Compound	Symmetry	System	Functional	Remark	Result	experiment
ordered In0.75Ga0.25P0.5Sb0.5	Pm, monoclinic	neutral vacancy on the Sb sublattice (V_Sb) (next to 1 Ga and 3 In), 32-atom supercell	DFT (PBEsol)	-	density of states within about 0.4 eV of the Fermi level 0.152 states/eV per atom	-
Ba8SrPt4	P-1, triclinic	neutral vacancy on the Ba sublattice (V_Ba) (site 1 of 4), 26-atom supercell	AM05	-	density of states within about 0.4 eV of the Fermi level 0.616 states/eV per atom	-
MnAu2Ag6	P-1, triclinic	-	HISS	-	density of states within about 0.4 eV of the Fermi level 0.228 states/eV per atom; spin polarisation near the Fermi level -5.60 %; largest spin moment on one atom 4.625 μB	-
SrRh2B2	Fddd	-	r²SCAN+SOC	-	density of states within about 0.4 eV of the Fermi level 0.223 states/eV per atom	-
kotulskite (PdTe)	-	-	DFT (PBEsol)	-	density of states within about 0.4 eV of the Fermi level 0.490 states/eV per atom	-
Ti10ZnSb5	C2, monoclinic	neutral vacancy on the Ti sublattice (V_Ti) (15-fold site), 32-atom supercell	r2SCAN meta-GGA	doubtful: the average over energy may be far from the value at the Fermi level itself, and can even change the other way	density of states within about 0.4 eV of the Fermi level 0.858 states/eV per atom	-
Mg4NiCu	P4/mcc, tetragonal	substitutional Li on the Mg site (Li_Mg), 6.25% Li-doped	r²SCAN+rVV10	-	density of states within about 0.4 eV of the Fermi level 0.390 states/eV per atom	-
Zr4Co7Ge6	Im-3m, cubic	neutral vacancy on the Ge sublattice (V_Ge), 34-atom supercell	GAM	-	density of states within about 0.4 eV of the Fermi level 0.678 states/eV per atom	-
BaMgCuSe3	Cmcm, orthorhombic	substitutional I on the Se site (I_Se) (4-fold site), 1/18 substitution	optB88-vdW	-	density of states within about 0.4 eV of the Fermi level 0.671 states/eV per atom	-
Ca2RuPt3Si4	P-4m2	neutral Pt vacancy (4-fold site), 40-atom cell	AM05	-	density of states within about 0.4 eV of the Fermi level 0.435 states/eV per atom	-
Ti4RuNi3Si4	Pm, monoclinic	neutral Si antisite on the Ti site (Si_Ti) (site 2 of 4), 24-atom supercell	DFT (PBEsol)	-	density of states within about 0.4 eV of the Fermi level 0.637 states/eV per atom	-
Pd2Au5Ag	Pbam, orthorhombic	substitutional Cd on the Ag site (Cd_Ag), 1/4 substitution	DFT (PBEsol)	-	density of states within about 0.4 eV of the Fermi level 0.344 states/eV per atom	-
Sr2PtLi	Cm, monoclinic	-	r2SCAN meta-GGA	-	density of states within about 0.4 eV of the Fermi level 0.566 states/eV per atom	-
L12 Fe3Ga	-	substitutional Ru on the Ga site (Ru_Ga), 1/8 substitution	DFT (PBEsol)	doubtful	density of states within about 0.4 eV of the Fermi level 0.872 states/eV per atom; spin polarisation near the Fermi level -5.32 %; net spin moment of the cell 49.73 μB; largest spin moment on one atom 2.263 μB	-
Sr2RhNi3Sb4	C222	-	HSE06 hybrid DFT	-	density of states within about 0.4 eV of the Fermi level 0.431 states/eV per atom	-
Ti3PtSi4	Pm, monoclinic	neutral Ti antisite on the Pt site (Ti_Pt), 32-atom supercell	AM05	-	density of states within about 0.4 eV of the Fermi level 0.590 states/eV per atom	-
Ti3Cu4	I4/mmm, tetragonal	-	DFT (PBEsol)	-	density of states within about 0.4 eV of the Fermi level 0.581 states/eV per atom; spin polarisation near the Fermi level 2.26 %; largest spin moment on one atom 0.238 μB	ordered moment = 0.17 μB (single crystal, for Ti, 5 K, single-crystal neutron diffraction)
Co2FeAl	Fm-3m, cubic	substitutional Ru on the Co site (Ru_Co), 6.25% Ru-doped	DFT (PBEsol)	-	density of states within about 0.4 eV of the Fermi level 0.466 states/eV per atom; spin polarisation near the Fermi level -5.02 %; net spin moment of the cell 38.52 μB; largest spin moment on one atom 2.757 μB	-
ordered TaWS1.5Se2.5	Pm, monoclinic	neutral Se interstitial (Se_i), 24-atom supercell	rVV10	doubtful: the cells may differ in a second way, such as a distortion that only some of them made, so their differences needn't come from the stated change	density of states within about 0.4 eV of the Fermi level 0.351 states/eV per atom	-
Zr4GaSi	I422, tetragonal	substitutional Al on the Ga site (Al_Ga), 1/4 substitution	HSE06 hybrid DFT	-	density of states within about 0.4 eV of the Fermi level 0.622 states/eV per atom	-
Zr3Ti3GaSb2	P-62m, hexagonal	substitutional Hf on the Ti site (Hf_Ti), 16.7% Hf-doped	r²SCAN+SOC	-	density of states within about 0.4 eV of the Fermi level 0.515 states/eV per atom	-
Mg4Pd3In	P4/mmm, tetragonal	substitutional Sn on the Mg site (Sn_Mg), 1/16 substitution	TM	-	density of states within about 0.4 eV of the Fermi level 0.342 states/eV per atom	-
WMoSiGe3	Amm2	neutral W-on-Mo antisite, 36-atom cell	HSE06 hybrid DFT	-	density of states within about 0.4 eV of the Fermi level 0.112 states/eV per atom	-
ordered Ba0.5Ca0.5CuSi	P-3m1, trigonal	-	r2SCAN meta-GGA	-	density of states within about 0.4 eV of the Fermi level 0.557 states/eV per atom	-